Simulation summary

crystal & symmetry & system & theory & remark & result & experiment \\
\hline
Ta3Nb5N6 & #38 & - & vdW-DF-cx & - & DOS near E_F (about ±0.4 eV) 0.368 states/eV per atom & - \\
tetragonal Pt3Al & #127 & ruthenium-for-aluminum substitution (RuAl), 1-in-8 replacement & PBEsol & - & DOS near E_F (about ±0.4 eV) 0.713 states/eV per atom; spin polarisation in the vicinity of the Fermi level 4.08 %; total spin magnetic moment of the cell 3.226 μB; largest atomic spin magnetic moment 1.650 μB & - \\
HfTa5C5 & C2/m & neutral N interstitial, 33-atom cell & HSE06 & - & DOS near E_F (about ±0.4 eV) 0.250 states/eV per atom & - \\
Mg4La2PtLi & Pm & - & r2SCAN & - & average volume per atom 24.6 Å³/atom & - \\
WSb2S & #12 & (110) surface plane, 15.6 Å slab & r2SCAN+SOC & - & calculated VBM–CBM gap 0.00 eV & - \\
Hf2ZrSe4Te2 & #8 & two-dimensional (2D) nanosheet, 1-layer & LDA & doubtful & work function Φ 5.13 eV & - \\
CdHg6SeTe6 & #44 & - & CAM-B3LYP & - & calculated VBM–CBM gap 2.00 eV & - \\
CsKMg2SbAs & #44 & - & HSE06 & - & bulk modulus K 18 GPa & - \\
Sc3As2S & #164 & (10-10) surface plane, 13.1 Å slab & r2SCAN+D3(BJ) & - & DOS near E_F (about ±0.2 eV) 0.577 states/eV per atom & - \\
La2AuCu4Si3 & #21 & germanium-for-silicon substitution (GeSi) (5-fold site), 1-in-9 replacement & r2SCAN & - & DOS near E_F (about ±0.4 eV) 0.395 states/eV per atom & - \\
Ca2Pt6Si3 & #157 & neutral silicon antisite on the platinum site (SiPt) (10-fold site), 33 atoms per supercell, pure elements as reference & r2SCAN+SOC & - & ΔE_f 0.61 eV & - \\
SiO2 & P6322 & Re substituting for Si, 1 in 12 & r2SCAN & doubtful: the cell's symmetry or starting geometry may have kept it from a lower structure & substitution energy E_sub 8.36 eV & - \\
HfZrTiN2 & #8 & - & r2SCAN & - & reflectance at 589 nm 51.04 %; index of refraction at 589 nm 2.887; index of refraction at 193 nm 2.076; extinction coefficient κ (λ = 193 nm) 1.572 & - \\
AgHg2AlS4 & I-42m & - & r2SCAN & - & enthalpy of formation -0.57 eV per atom & - \\
Hf2Zr2C3 & P-1 & N substituting for C (next to 3 Hf and 3 Zr), 1 in 12 & r2SCAN & - & DOS near E_F (about ±0.4 eV) 0.324 states/eV per atom & - \\
Cr2MoCo5 & #65 & - & PBEsol & - & polycrystalline transverse sound velocity 3.808 km s⁻¹; Debye temperature derived from elastic moduli 571.3 K & - \\
digallium pentatelluride & #87 & - & HSE06 & - & bulk modulus K 16 GPa & - \\
InGa4NAs4 & Cm & - & r2SCAN & - & length of lattice vector a 12.87 Å; unit-cell edge length b 3.915 Å; unit cell dimension c 9.615 Å & - \\
H6AsNO4 & I-42d & W substituting for As, 1 in 4 & revM11 & doubtful & calculated max. energy gap near E_F 6.388 eV & - \\
ScV2B6 & #191 & - & SevenNet-l3i5 (machine-learned potential) & - & elastic constant C44 140.2 GPa; VRH Poisson's ratio 0.244; longitudinal sound speed in the polycrystalline material 10.04 km s⁻¹; polycrystalline transverse sound velocity 5.841 km s⁻¹; Debye temperature derived from elastic moduli 947.3 K & - \\
YSeO3F & P21/c & (001) surface, 10.6 Å film & LDA & doubtful: it includes the strain energy of another functional's geometry & surface formation energy 0.71 J/m^2 & - \\
Ca3PtAl3Sn2 & P-62m & - & HISS+SOC & - & DOS near E_F (about ±0.2 eV) 0.321 states/eV per atom & - \\
Cu4Al4Te3SeS4 & #1 & - & PET-MAD-S 1.6+D3(BJ) (machine-learned potential) & - & enthalpy of formation -0.71 eV per atom & - \\
Ca2Ga2Al5 & P4/mmm & Si substituting for Ga, 1 in 8 & r2SCAN & - & DOS near E_F (about ±0.4 eV) 0.306 states/eV per atom & - \\
SrBiO3 & #148 & - & PBEsol+D3 & - & average volume per atom 15.9 Å³/atom & SrBiO3 (P21/c): volume 15.38 Å³/atom (diffraction) \\
Au4In5Sn3 & Fmm2 & neutral Au vacancy, 24-atom cell & SOGGA & doubtful & DOS near E_F (about ±0.4 eV) 0.347 states/eV per atom & - \\
Na2CaSnBr6 & R3 & - & revPBE0 & - & calculated max. energy gap near E_F 5.019 eV; calculated energy gap between occupied and unoccupied states 5.019 eV & - \\
In2AsSb & #129 & - & HISS & doubtful & DOS near E_F (about ±0.2 eV) 0.281 states/eV per atom & - \\
ZnHfN2 & #156 & germanium-for-nitrogen substitution (GeN) (6-fold site), 1-in-18 replacement & HSE06 & doubtful: it includes the strain energy of another functional's geometry & substitution energy E_sub 4.83 eV & - \\
Cd5HgS3Se3 & #8 & indium-for-cadmium substitution (InCd) (site 1 of 5), 1-in-15 replacement & MACE-MPA-0 (machine-learned potential) & - & substitution energy E_sub 0.26 eV & - \\
Ti4TaAl5 & #123 & (110) surface plane, 5.9 Å slab & MACE-MPA-0 (machine-learned potential) & - & surface formation energy 1.72 J/m^2 & - \\
Ti4Rh4As3P & #215 & - & PBEsol & - & CBM effective mass 0.59 mₑ & - \\